Simulation summary

## Rb2PtI4 in No. 123
HSE06 results
computed direct band gap: 2.37 eV

## MnO(H2AsO4)(OH) in No. 4
r²SCAN+rVV10 results
computed direct band gap: 2.24 eV

## PbTiF6 in No. 148
HSE06 results
computed direct band gap: 6.08 eV

## BaAg4Te3 in P4/mmm
HSE06 results
computed direct band gap: 1.04 eV

## beta-gallium monosulfide
HSE06 results
computed direct band gap: 2.77 eV
experimental value: smallest direct gap 2.79 eV (powder, diffuse reflectance)

## HgSi2O4 in No. 166
HSE06 results
computed direct band gap: 2.52 eV

## CsSnBiAs2 in No. 156
HSE06 results
computed direct band gap: 0.90 eV

## lithium tungsten oxide in No. 14
HSE06 results
computed direct band gap: 4.93 eV

## LaTeCl in P4/nmm
HSE06 results
computed direct band gap: 1.20 eV

## RhNbO4 in No. 109
HSE06 results
computed direct band gap: 2.52 eV

## tetragonal Sr2CaWO6
HSE06 results
computed direct band gap: 4.64 eV
D_calc: 5.95 g cm⁻³
decomposition energy (negative if stable): 19 meV atom⁻¹
experimental value: Sr2CaWO6 (double perovskite, P21/c): band gap 3.51 eV (powder, optical gap quoted from earlier work)

## KAg4GaSe4 in P-42m
HSE06 results
computed direct band gap: 2.37 eV